{"formula": "Ga3PAs2", "sg": "Pm", "case": "neutral As vacancy (site 1 of 4), 24-atom supercell, elemental reference states", "xc": "PET-MAD-S 1.6 (machine-learned potential)", "ΔE_f [eV]": 3.5}
{"formula": "In3Ni", "sg": "P4_2/mnm", "case": "Pb dopant on an In site (6-fold site), substitution level 1/24", "xc": "DFT (LDA)", "remark": "doubtful: it includes the strain energy of another functional's geometry", "substitution energy E_sub [eV]": 0.6}
{"formula": "Ti2Sb2TeSe", "sg": "Imm2", "xc": "r²SCAN+rVV10", "density of states within about 0.4 eV of the Fermi energy [states/eV per atom]": 0.276}
{"formula": "WCuO3F2", "sg": "P2_1/m", "xc": "DFT-r2SCAN", "cell parameter a [Å]": 3.690, "cell parameter along the b axis [Å]": 9.608, "lattice parameter c [Å]": 5.218, "observed": "a = 5.223, b = 9.599, c = 3.67 Å (cell quoted from ICSD 60759, on the paper's own axes)"}
{"formula": "SrScAgTe3", "sg": "P21/m", "xc": "DFT-HSE06", "formation enthalpy [eV per atom]": -1.3}
{"formula": "Cd2Hg3Te5", "sg": "Imm2", "case": "(100) surface, 6.9 Å film", "xc": "DFT-HSE06", "ionization energy [eV]": 5.5}
{"formula": "Pd2Pt2Ca2P3 (100) surface", "sg": "I-4m2", "case": "8.2 Å thick layer", "xc": "DFT-HSE06", "work function [eV]": 4.2}
{"formula": "Pd9ZrHf2", "sg": "P4/mmm", "case": "neutral Zr-on-Hf antisite, supercell of 24 atoms", "xc": "optB88-vdW", "remark": "doubtful: the average over energy may be far from the value at the Fermi level itself, and can even change the other way", "density of states within about 0.4 eV of the Fermi energy [states/eV per atom]": 0.699}
{"formula": "Sn5GeSe6", "sg": "C2/m", "case": "neutral Se vacancy (site 1 of 2), 36-atom cell", "xc": "DFT-HSE06", "theoretical occupied-unoccupied gap [eV]": 0.000}
{"formula": "AlAuS2 (110) surface", "sg": "P2/c", "case": "6.3 Å thick layer", "xc": "optPBE-vdW", "ionization energy [eV]": 6.8}
{"formula": "W4Zn3MgO16", "sg": "P2", "case": "S dopant on an O site (site 8 of 8), substitution level 1/32", "xc": "DFT-HSE06", "theoretical widest gap in the density of states around E_F [eV]": 3.157, "theoretical occupied-unoccupied gap [eV]": 3.157}
{"formula": "Zn2TiMg (110) surface", "sg": "Fm-3m", "case": "6.7 Å thick layer", "xc": "DFT-HSE06", "remark": "doubtful: it includes the strain energy of another functional's geometry", "surface energy [J m⁻²]": 1.3}
{"formula": "Mg2CdZn2S5", "sg": "I-4m2", "xc": "HSEsol", "theoretical lowest direct bandgap [eV]": 3.245, "harmonic average of the effective mass of holes over crystal directions [m₀]": 0.542}
{"formula": "Cr2WV", "sg": "P4/mmm", "case": "Zr dopant on a W site, substitution level 1/8", "xc": "DFT-HSE06", "remark": "doubtful: the average over energy may be far from the value at the Fermi level itself, and can even change the other way", "density of states within about 0.4 eV of the Fermi energy [states/eV per atom]": 0.549}
{"formula": "AgNi2Co3", "sg": "P-6m2", "xc": "BEEF-vdW", "remark": "doubtful: it includes the strain energy of another functional's geometry", "formation enthalpy [eV per atom]": 0.2}
{"formula": "ScHfCu", "sg": "P4/nmm", "xc": "DFT-r2SCAN", "cell parameter a [Å]": 3.164, "lattice parameter c [Å]": 11.48, "theoretical density [g/cm3]": 8.294, "average nearest-neighbor distance [Å]": 2.813, "smallest interatomic separation [Å]": 2.809}
{"formula": "Mg3SSe2", "sg": "Cc", "xc": "DFT-HSE06", "volume per atom [A^3/atom]": 25}
{"formula": "SnV8 (101) surface", "sg": "I4/mmm", "case": "5.8 Å thick layer", "xc": "DFT-r2SCAN", "surface energy [J m⁻²]": 2.4}
{"formula": "BiSc4Se3", "sg": "Pmmm", "case": "neutral Bi-on-Sc antisite (site 3 of 3), 32-atom supercell, elemental reference states", "xc": "MACE-MPA-0 (machine-learned potential)", "ΔE_f [eV]": 3.7}
{"formula": "Nb2TiK3O9", "sg": "P-3m1", "case": "neutral Nb vacancy, supercell of 30 atoms", "xc": "r²SCAN-L", "density of states within about 0.4 eV of the Fermi energy [states/eV per atom]": 0.386}
{"formula": "Al3Ag5", "sg": "I4mm", "case": "Li dopant on an Ag site (site 2 of 4), 20% Li substitution", "xc": "vdW-DF-C09", "density of states within about 0.4 eV of the Fermi energy [states/eV per atom]": 0.257}
{"formula": "elpasolite-type K2LiFeF6", "sg": "Fm-3m", "case": "neutral Li interstitial, 30-atom cell", "xc": "DFT-r2SCAN", "total spin moment m_s of the cell [μ_B]": 14, "maximum local spin moment [μ_B]": 4.055}
{"formula": "Ag4Lu (100) surface", "sg": "I4/m", "case": "9.9 Å thick layer", "xc": "BEEF-vdW", "work function [eV]": 4.3}
{"formula": "SrCaU2O8", "sg": "P2/m", "xc": "DFT-HSE06", "remark": "doubtful: it includes the strain energy of another functional's geometry", "formation energy referenced to the R-3m phases of SrUO4 and CaUO4 [meV atom⁻¹]": 6.514}
{"formula": "In4Pd5Hf", "sg": "P4/mmm", "xc": "PET-OMat-S (machine-learned potential)", "bulk elastic modulus [GPa]": 105}
{"formula": "Sc2SbAsO8", "sg": "P-1", "xc": "vdW-DF-C09", "theoretical band-gap energy [eV]": 1.9}
{"formula": "Al4GaP2As3 (100) surface", "sg": "I-4m2", "case": "5.9 Å thick layer", "xc": "DFT-HSE06", "average nearest-neighbor distance [Å]": 2.393, "film thickness measured between the outermost atomic centers [Å]": 4.447, "smallest interatomic separation [Å]": 2.337}
{"formula": "AlPS4", "sg": "C2/m", "case": "2D sheet, 1-layer", "xc": "r²SCAN+D3(BJ)", "effective mass of electrons [m₀]": 0.47}
{"formula": "Ru2BaO6 (100) surface", "sg": "Pbam", "case": "9.0 Å thick layer", "xc": "DFT-r2SCAN", "average nearest-neighbor distance [Å]": 1.965, "film thickness measured between the outermost atomic centers [Å]": 8.064, "smallest interatomic separation [Å]": 1.812}
{"formula": "Pt2B", "sg": "P63/mmc", "case": "Li substituting for Pt, 6.25% Li", "xc": "DFT-PBEsol", "density of states within about 0.4 eV of the Fermi energy [states/eV per atom]": 0.447}
{"formula": "Au2Nb (11-20) surface", "sg": "P6/mmm", "case": "9.2 Å thick layer", "xc": "r²SCAN+SOC", "surface energy [J m⁻²]": 1.9}
{"formula": "Rb2AgNbS4", "sg": "Fddd", "case": "(010) surface, 10.1 Å film", "xc": "HISS+SOC", "theoretical band-gap energy [eV]": 2.7}